## SnTi (space group No. 194)
GGA-PBEsol results
calculated E_gap: 0.0 eV

## Ta2O5 (tantalum(V) oxide) (space group No. 25)
HSE06@PBE results
calculated E_gap: 4.0 eV
expt.: Ta2O5 (phase not stated): band gap 4.0 eV

## Sn2AsBr (space group No. 38), +3% uniaxial deformation along [100], cell otherwise fixed
rev-vdW-DF2 results
strain energy per atom: 3.995 meV atom⁻¹
uniaxial normal stress (compression negative): 1.651 GPa

## Mg2SSe (space group P-4m2)
GGA-PBE results
lattice parameter a: 4.132 Å
lattice parameter c: 5.835 Å
calculated density: 2.661 g/cm3
mean NN distance: 2.507 Å

## W2SnS5Se, sheet
GGA-PBE results
remark: doubtful
workfunction: 5.5 eV

## B1 aluminium nitride
SCAN results
E_form: -1.5 eV per atom
expt.: AlN (P63mc): formation enthalpy -76.5 kcal/mol, or -1.66 eV/atom (298 K)

## SnW3S6Se2 (space group No. 6), +2% (001) biaxial strain
PBE+D3(BJ) results
lattice parameter a: 5.984 Å
unit cell dimension b: 3.333 Å
lattice parameter c: 12.04 Å
calculated density: 7.060 g/cm3
mean NN distance: 2.460 Å
shortest S–neighbor distance in the first coordination shell: 2.387 Å

## fcc copper
GGA-PBEsol results
c44: 91.67 GPa
expt.: C44 75.3 GPa (cubic, single crystal, 298 K, adiabatic)

## ordered W0.5Mo0.5Se2 (space group No. 187)
rev-vdW-DF2 results
lattice parameter a: 3.302 Å
lattice parameter c: 13.06 Å
calculated density: 8.020 g/cm3
mean NN distance: 2.543 Å
shortest Se–neighbor distance in the first coordination shell: 2.539 Å
maximum distance from Se to its first-shell neighbors: 2.546 Å

## Cd2Zr (space group No. 139), -3% (001) biaxial strain
GGA-PBEsol results
out-of-plane strain ε_⊥ for the (001) orientation: 4.229 %

## PtTiSi (space group No. 216), uniaxial strain ∥ [001]: -1%
RPBE results
volume: 17 Å³/atom

## TiSi (space group Cmmm)
GGA-PBE results
maximum distance from Ti to its first-shell neighbors: 2.832 Å

## HfSiO4 (hafnium(IV) silicate) (space group No. 141), uniaxial strain ∥ [100]: +1.2%
GGA-PBE results
remark: without LO-TO splitting
highest Γ-point phonon frequency: 973 cm-1
expt.: unstrained HfSiO4 (I41/amd): highest zone-centre phonon 1018 cm⁻¹ (Raman spectroscopy)

## NiSi (nickel monosilicide) (space group No. 194)
RPBE results
remark: doubtful: it includes the strain energy of another functional's geometry
ΔE (vs. Pnma phase): 112.5 meV atom⁻¹

## AlSc2YN4 (space group No. 119)
DFT-LDA results
remark: doubtful: it includes the strain energy of another functional's geometry
E_form: -1.9 eV per atom

## Ti2HfPb3O9 (space group No. 123)
GGA-PBE results
volume: 13 Å³/atom

## AlInO3 (space group No. 194), -1.5% (0001) biaxial strain
GGA-PBE results
electron band mass: 0.28 m_0

## W3MoS2Se6 (space group P3m1), -2.4% uniaxial strain along [11-20]
GFN1-xTB (tight binding) results
hole effective mass m_h* harmonically averaged over directions: 0.871 m_0
strain energy per atom: 6.055 meV atom⁻¹
uniaxial normal stress (compression negative): -4.531 GPa

## CoNi2Cu (space group P2/m), -1.2% biaxial strain in the (010) plane
GGA-PBEsol results
magnetic moment: 0.7 μ_B/atom

## WS2 (tungsten(IV) sulfide), free-standing 2D crystal, ε_xx = +4.5%, other strain components zero, x ∥ shortest lattice vector
MACE-MPA-0 (machine-learned potential) results
strain energy per atom: 23.37 meV atom⁻¹
uniaxial stress (tension positive): 5.295 N/m

## ZnBaOSe (space group No. 6)
GGA-PBE results
hole effective mass m_h* harmonically averaged over directions: 0.633 m_0

## ordered Ge2.5Si0.5N4 (space group No. 82), +1.5% (001) biaxial strain
GGA-PBE results
volume: 11 Å³/atom

## MgO (space group F-43m), on the lattice of ZnO
DFT-LDA results
Voigt-Reuss-Hill Poisson ratio ν_VRH: 0.350
expt.: MgO (phase not stated): Poisson's ratio 0.18 (zero pressure)

## CdPbSe2 (space group No. 166)
DFT-LDA results
remark: doubtful: the gap is so narrow that the bands may be inverted
hole effective mass m_h* harmonically averaged over directions: 0.391 m_0